Simulation summary

With at 0 K, the Pockels tensor, we obtain for Ba3Al2F12 [Pnnm] a largest component of the clamped Pockels tensor of 0.00 pm/V, a maximum clamped n³r/ε (ε along the applied field) of 0.00 pm/V and a maximum clamped electro-optic figure of merit n³r of 0.0 pm/V.
Calculations on Si3P2 [C2/m] (temperature: 300) with Boltzmann equation in PET-MAD, on a structure that the potential relaxed and DFT didn't yield an average lattice thermal conductivity at 300 K from the Boltzmann transport equation with a machine-learned potential of 31.10 W/(m·K), a largest principal value of the lattice thermal conductivity tensor at 300 K (machine learning interatomic potential, phonon BTE) of 59.72 W/(m·K), a lattice contribution to the thermal conductivity at 300 K, minimized over direction (Boltzmann equation, ML interatomic potential) of 4.67 W/(m·K), a lattice thermal conductivity anisotropy ratio κ_max/κ_min at 300 K (BTE, machine-learned potential) of 12.79, an isotopically pure mean κ_L at 300 K (MLIP, BTE) of 31.65 W/(m·K) and a MLIP-BTE average phonon linewidth normalized by frequency at 300 K of 0.4 %.
With r2SCAN+rVV10, we obtain for AgAuS [Pbcm] a mass density of 7.89 g/cm3 and a cohesive energy per atom of 3.43 eV atom⁻¹. Experimentally, AgAuS (petrovskaite) has a density of 9.44 g/cm³ (X-ray density).
Calculations on CoRh(BO3)2 [R-3] (start: HSE06) with GW (G0W0 from HSE06) yield a theoretical E_gap of 3.5 eV.
Calculations on Hg3BO3 [R-3] with GGA-PBEsol yield a mass density of 9.14 g/cm3.
Calculations on skutterudite YbOs4Sb12 with r²SCAN yield a mass density of 9.70 g/cm3, a signed distance to the hull of all other phases (positive above) of 13 meV/atom, a cohesive energy per atom of 3.99 eV atom⁻¹ and a DOS(E_F) of 1.02 per eV per atom.
With r2SCAN+rVV10, averaged at 300 K, we obtain for CsAgBr2 [Cmcm] a direction-averaged hole mass of 1.07 mₑ.
Calculations on r-boron nitride with r2SCAN+D4 yield a cell volume per atom of 9 Å3/atom. In experiments on BN (F-43m), the volume is 5.91 Å³/atom (diffraction).
Calculations on titanium oxydifluoride [Cc] with r2SCAN+rVV10 yield a theoretical E_gap of 3.0 eV. Measurements on TiOF2 (cubic, Pm-3m) find a band gap of 2.97 eV (powder, UV-Vis diffuse reflectance).
With r²SCAN, we obtain for Zr4RhCu [P4/mmm] a mass density of 7.58 g/cm3, a signed distance to the hull of all other phases (positive above) of 25 meV/atom, a cohesive energy per atom of 5.70 eV atom⁻¹ and a DOS(E_F) of 0.61 per eV per atom.
Calculations on CsMn2P2 [I4/mmm] with r²SCAN yield a mass density of 4.14 g/cm3, a signed distance to the hull of all other phases (positive above) of -27 meV/atom, a cohesive energy per atom of 3.46 eV atom⁻¹ and a DOS(E_F) of 0.78 per eV per atom.
Calculations on Th2GeP [R-3m] with GGA-PBEsol yield a resistivity of a square wire of width 8 nm at 300 K of 46.8 uOhm cm.
Calculations on BaCdS2 [Pnma] with HSE06+D3 yield a theoretical lowest direct bandgap of 2.72 eV, a mass density of 5.13 g/cm3 and a signed distance to the hull of all other phases (positive above) of 9 meV/atom.
Calculations on SmSBr [P21/c] with HSE (remark: 4f levels left out) yield a theoretical lowest direct bandgap of 3.56 eV.
With r2SCAN+rVV10, we obtain for NaTlBi2S4 [C2/m] an electron DOS mass of 0.28 mₑ, a smallest principal value of the conduction-band effective mass tensor of 0.17 mₑ, a maximum directional electron effective mass of 0.67 mₑ, a splitting between the lowest and next conduction bands at the conduction band minimum of 1.32 eV, a valence-band DOS effective mass of 0.57 mₑ and a smallest principal effective mass of holes of 0.34 mₑ.
Calculations on BiGaO3 [R3c] with GGA-PBEsol yield a formation energy from the elements of -1.6 eV atom⁻¹.